DFT-PBE run on cubic AlYF6 (Fm-3m), without spin polarization finished: volumetric mass density = 2.96 g/cm^3, cohesive energy = 5.66 eV/atom
r2SCAN+rVV10 run on NaAu2P3 (C2/c) finished: average volume per atom = 19 Å3/atom
G₀W₀@r2SCAN run on rhombohedral InNaSe2 (R-3m) finished: minimum direct G0W0 band gap (r2SCAN starting point) = 2.46 eV, smallest vertical gap minus band gap by single-shot GW on r2SCAN orbitals = 0.18 eV
DFT-PBE run on tetragonal PtOsTi2 (I4/mmm) finished: net magnetization = 0.0 Bohr magnetons per atom
r2SCAN+rVV10 run on tetragonal Ca122 (I4/mmm) finished: calculated VBM–CBM gap = 0.0 eV
the RPA on the volume (on PBEsol's orbitals) run on rock-salt NaF (Fm-3m) finished: V_RPA = 12.31 Å3/atom; vs measured: volume = 12.44 Å³/atom (303 K, diffraction)
DFT-r2SCAN run on orthorhombic NiYSrGe3 (Cmmm) finished: volumetric mass density = 5.87 g/cm^3, cohesive energy = 4.41 eV/atom, density of states at the Fermi level = 0.349 per eV per atom
DFT-r2SCAN run on cubic AlAg3 (Pm-3m) finished: net magnetization = 0.0 Bohr magnetons per atom
DFT-r2SCAN run on cubic UNaF6 (Fm-3m) finished: E_form = -3.7 eV/atom
r2SCAN+rVV10 run on As4Se2S3 (P21/m) finished: net magnetization = 0.0 Bohr magnetons per atom
DFT-r2SCAN run on hexagonal Al3NiEr3Si2 (P-62m) finished: average volume per atom = 18 Å3/atom
r2SCAN+rVV10 run on orthorhombic TaCsS3 (Pnma) finished: bulk modulus K = 17 GPa